- ScZnInO4 (R3m), +2.25% biaxial strain in the (11-20) plane: r²SCAN c-axis lattice parameter 27.04 Å, density ρ 5.278 g/cm^3, mean nearest-neighbour distance 2.048 Å, shortest Sc–neighbor distance in the first coordination shell 1.969 Å, first-shell Sc bond distance (max.) 2.167 Å, εzz (z normal to the (112̄0) plane) -2.097 %
- HfSi₂O₆ (C222), P = 3 GPa: GGA-PBEsol (remark: doubtful) c-axis lattice parameter 5.945 Å, mean distance between the hafnium site and the 4 closest atoms 1.917 Å
- hexagonal Mg₂Ni, +0.75% isotropic strain within the (101̄0) plane: GGA-PBEsol c-axis lattice parameter 13.17 Å, density ρ 3.537 g/cm^3, mean nearest-neighbour distance 2.621 Å, shortest Ni–neighbor distance in the first coordination shell 2.566 Å, first-shell Ni bond distance (max.) 2.675 Å, εzz (z normal to the (101̄0) plane) -0.477 %; vs lab value: unstrained Mg2Ni (Mg2Ni type, P6222): a = 5.19, c = 13.21 Å, density = 3.46 g/cm³
- AuNiPdSb (P3m1): GGA-PBEsol (remark: doubtful) c-axis lattice parameter 5.593 Å
- molybdenum mononitride (MoN) (P6₃/mmc), +0.8% isotropic strain within the (101̄0) plane: GGA-PBE c-axis lattice parameter 11.49 Å, density ρ 8.953 g/cm^3, mean nearest-neighbour distance 2.168 Å, shortest Mo–neighbor distance in the first coordination shell 2.150 Å, first-shell Mo bond distance (max.) 2.226 Å, εzz (z normal to the (101̄0) plane) -0.526 %; vs lab value: unstrained MoN (hexagonal): density = 9.2 g/cm³ (298 K)
- rosiaite-type calcium metaantimonate, +2.4% isotropic strain within the (101̄0) plane: GGA-PBEsol c-axis lattice parameter 5.141 Å, density ρ 5.043 g/cm^3, mean nearest-neighbour distance 2.054 Å, shortest O–neighbor distance in the first coordination shell 2.008 Å, first-shell O bond distance (max.) 2.030 Å, εzz (z normal to the (101̄0) plane) -1.563 %; vs lab value: unstrained CaSb2O6 (P-31m): a = 5.241, c = 5.022 Å
- rutile tin dioxide (P4₂/mnm), +1% uniaxial deformation along [100]: GGA-PBEsol c-axis lattice parameter 3.212 Å, density ρ 6.814 g/cm^3, mean nearest-neighbour distance 2.071 Å, shortest O–neighbor distance in the first coordination shell 2.071 Å, first-shell O bond distance (max.) 2.073 Å, average lateral strain -0.379 %; vs lab value: unstrained SnO2 (rutile, P42/mnm): a = 4.738, c = 3.188 Å (299 K, X-ray diffraction); unstrained SnO2 (tetragonal, P42/mnm): density = 6950 kg/m³ (293 K)
- Hf₄NbN₅ (I4/mmm), +1.2% isotropic strain within the (100) plane: GGA-PBE c-axis lattice parameter 22.92 Å, density ρ 12.47 g/cm^3, mean nearest-neighbour distance 2.244 Å, shortest N–neighbor distance in the first coordination shell 2.208 Å, first-shell N bond distance (max.) 2.321 Å, εzz (z normal to the (100) plane) -0.833 %
- Nb3Co3Ge2Si (P-62m), -2% biaxial strain in the (10-10) plane: GGA-PBEsol c-axis lattice parameter 3.593 Å, density ρ 8.742 g/cm^3, mean nearest-neighbour distance 2.414 Å, shortest Co–neighbor distance in the first coordination shell 2.305 Å, first-shell Co bond distance (max.) 2.896 Å, εzz (z normal to the (101̄0) plane) 1.964 %
- MoB (I41/amd), +1% uniaxial strain along [100]: GGA-PBEsol c-axis lattice parameter 16.86 Å, density ρ 8.670 g/cm^3, mean nearest-neighbour distance 2.089 Å, shortest B–neighbor distance in the first coordination shell 1.860 Å, first-shell B bond distance (max.) 1.877 Å, average lateral strain -0.259 %; vs lab value: unstrained MoB (α, MoB type, I41/amd): a = 3.11, c = 16.97 Å; unstrained MoB (α, tetragonal, I41/amd): density = 8.77 g/cm³ (theoretical density)
- KCoNiIn₉ (P6̄m2), +2.4% isotropic strain within the (101̄0) plane: GGA-PBEsol c-axis lattice parameter 4.370 Å, density ρ 6.933 g/cm^3, mean nearest-neighbour distance 2.786 Å, shortest In–neighbor distance in the first coordination shell 2.495 Å, first-shell In bond distance (max.) 3.270 Å, εzz (z normal to the (101̄0) plane) -1.718 %
- LaCrGe₃ (P6₃/mmc), +1.5% isotropic strain within the (101̄0) plane: GGA-PBEsol c-axis lattice parameter 5.737 Å, density ρ 7.215 g/cm^3, mean nearest-neighbour distance 2.603 Å, shortest Ge–neighbor distance in the first coordination shell 2.477 Å, first-shell Ge bond distance (max.) 2.646 Å, εzz (z normal to the (101̄0) plane) -0.758 %; vs lab value: unstrained LaCrGe3 (P63/mmc): a = 6.2, c = 5.766 Å (single crystal, 295 K, single-crystal X-ray diffraction)
- CeZn₅ (P6/mmm), +1.2% isotropic strain within the (112̄0) plane: GGA-PBEsol c-axis lattice parameter 4.230 Å, density ρ 7.636 g/cm^3, mean nearest-neighbour distance 2.672 Å, shortest Ce–neighbor distance in the first coordination shell 3.032 Å, first-shell Ce bond distance (max.) 3.389 Å, εzz (z normal to the (112̄0) plane) -1.071 %; vs lab value: unstrained CeZn5 (P6/mmm): a = 5.416, c = 4.265 Å (diffraction)
- C (R-3m), +1% biaxial strain in the (0001) plane: rev-vdW-DF2 (remark: doubtful) c-axis lattice parameter 20.36 Å
- In₆WO₁₂ (R3̄), +2% uniaxial deformation along [112̄0]: r²SCAN c-axis lattice parameter 8.929 Å, density ρ 7.457 g/cm^3, mean nearest-neighbour distance 2.030 Å, shortest In–neighbor distance in the first coordination shell 2.076 Å, first-shell In bond distance (max.) 2.334 Å, average lateral strain -0.663 %; vs lab value: unstrained In6WO12 (R-3): a = 9.494, c = 8.952 Å
- Na₂PtH₄ (I4/mmm), -3% isotropic strain within the (100) plane: GGA-PBEsol c-axis lattice parameter 6.447 Å, density ρ 4.763 g/cm^3, mean nearest-neighbour distance 1.871 Å, shortest Pt–neighbor distance in the first coordination shell 1.648 Å, first-shell Pt bond distance (max.) 1.648 Å, εzz (z normal to the (100) plane) 1.496 %; vs lab value: unstrained Na2PtH4 (I4/mmm): a = 5.274, c = 6.788 Å (powder diffraction)
- Th3Si2 (P4/mbm), -2% biaxial strain in the (100) plane: r²SCAN c-axis lattice parameter 4.086 Å, density ρ 9.970 g/cm^3, mean nearest-neighbour distance 2.844 Å, shortest Th–neighbor distance in the first coordination shell 3.072 Å, first-shell Th bond distance (max.) 3.557 Å, εzz (z normal to the (100) plane) 1.426 %; vs lab value: unstrained Th3Si2 (P4/mbm): a = 7.835, c = 4.154 Å (diffraction), density = 9.8 g/cm³ (X-ray)
- Ru₂ZrN₃ (I4/mmm): GGA-PBEsol (remark: doubtful) c-axis lattice parameter 13.29 Å
- manganese telluride (MnTe) (P6₃/mmc), +3% isotropic strain within the (112̄0) plane: GGA-PBEsol (remark: doubtful) c-axis lattice parameter 6.375 Å, first-shell Mn bond distance (max.) 3.188 Å; vs lab value: unstrained MnTe (NiAs type, P63/mmc): a = 4.12, c = 6.69 Å
- 33R-SiC (R3m), -3% uniaxial strain along [11-20]: r²SCAN c-axis lattice parameter 83.23 Å, density ρ 3.298 g/cm^3, mean nearest-neighbour distance 1.861 Å, shortest C–neighbor distance in the first coordination shell 1.860 Å, first-shell C bond distance (max.) 1.890 Å, average lateral strain 0.396 %; vs lab value: unstrained SiC (33R, R3m): a = 3.08, c = 83.1 Å; unstrained SiC (alpha, wurtzite, P63mc): density = 3.21 g/cm³ (300 K)
- Cd₂Sb₂Te₅ (P3̄m1), +0.75% uniaxial deformation along [112̄0]: PBE+D3(BJ) (remark: doubtful) c-axis lattice parameter 16.58 Å
- Hf₆C₅N (P3̄m1): r²SCAN (remark: doubtful) c-axis lattice parameter 15.97 Å
- CdInAlO₄ (R3m), +1.6% isotropic strain within the (112̄0) plane: GGA-PBEsol c-axis lattice parameter 27.43 Å, density ρ 6.059 g/cm^3, mean nearest-neighbour distance 2.010 Å, shortest O–neighbor distance in the first coordination shell 1.863 Å, first-shell O bond distance (max.) 2.245 Å, εzz (z normal to the (112̄0) plane) -1.696 %
- ordered HfGe₀.₅Si₀.₅Te (P4̄m2), +1% isotropic strain within the (001) plane: GGA-PBEsol (remark: doubtful) c-axis lattice parameter 8.922 Å, density ρ 9.496 g/cm^3, εzz (z normal to the (001) plane) -2.941 %
- ordered W₀.₇₅Mo₀.₂₅O₃ (R3̄), +1% isotropic strain within the (112̄0) plane: GGA-PBE c-axis lattice parameter 6.701 Å, density ρ 6.124 g/cm^3, mean nearest-neighbour distance 1.920 Å, shortest O–neighbor distance in the first coordination shell 1.912 Å, first-shell O bond distance (max.) 1.935 Å, εzz (z normal to the (112̄0) plane) -0.732 %
- WMoAgAl5 (P4/mmm), +3.6% biaxial strain in the (100) plane: r²SCAN c-axis lattice parameter 8.560 Å, density ρ 6.832 g/cm^3, mean nearest-neighbour distance 2.727 Å, shortest Mo–neighbor distance in the first coordination shell 2.727 Å, first-shell Mo bond distance (max.) 2.986 Å, εzz (z normal to the (100) plane) -3.372 %
- alpha-thallium, -1% isotropic strain within the (0001) plane: GGA-PBE (remark: doubtful: the k-mesh, or the interpolation on it, may be too coarse) c-axis lattice parameter 5.593 Å, density ρ 10.93 g/cm^3, mean nearest-neighbour distance 3.478 Å, shortest Tl–neighbor distance in the first coordination shell 3.478 Å, εzz (z normal to the (0001) plane) 0.638 %; vs lab value: unstrained Tl (hcp, P63/mmc): a = 3.457, c = 5.525 Å (291 K), density = 11.8 g/cm³ (293 K)
- HfSiC₂ (P6₃mc), +1% isotropic strain within the (101̄0) plane: GGA-PBEsol c-axis lattice parameter 10.82 Å, density ρ 7.285 g/cm^3, mean nearest-neighbour distance 1.949 Å, shortest Hf–neighbor distance in the first coordination shell 2.080 Å, first-shell Hf bond distance (max.) 2.238 Å, εzz (z normal to the (101̄0) plane) -0.768 %
- Ga₃PAs₂ (P6₃mc), -0.8% isotropic strain within the (101̄0) plane: GGA-PBEsol c-axis lattice parameter 19.33 Å, density ρ 5.011 g/cm^3, mean nearest-neighbour distance 2.391 Å, shortest P–neighbor distance in the first coordination shell 2.354 Å, first-shell P bond distance (max.) 2.392 Å, εzz (z normal to the (101̄0) plane) 0.481 %
- HfZr3O8 (P-4m2), +0.75% biaxial strain in the (100) plane: GGA-PBE c-axis lattice parameter 10.61 Å, density ρ 6.938 g/cm^3, mean nearest-neighbour distance 2.072 Å, shortest O–neighbor distance in the first coordination shell 2.061 Å, first-shell O bond distance (max.) 2.084 Å, εzz (z normal to the (100) plane) -0.582 %
- TiRuO₄ (P4̄2₁m), -0.5% isotropic strain within the (100) plane: r²SCAN c-axis lattice parameter 5.884 Å, density ρ 5.643 g/cm^3, mean nearest-neighbour distance 1.932 Å, shortest Ru–neighbor distance in the first coordination shell 1.931 Å, first-shell Ru bond distance (max.) 2.014 Å, εzz (z normal to the (100) plane) 0.682 %
- Pd8PI (P-4), +1% uniaxial strain along [110]: GGA-PBE c-axis lattice parameter 5.851 Å, density ρ 10.09 g/cm^3, mean nearest-neighbour distance 2.409 Å, shortest Pd–neighbor distance in the first coordination shell 2.354 Å, first-shell Pd bond distance (max.) 2.415 Å, average lateral strain -0.377 %